Formula	Symmetry	Theory	Average volume per atom [Å³ per atom]	experiment
Mg3(BO3)2	Pnnm	r²SCAN	9.3	volume 9.29 Å³/atom (diffraction)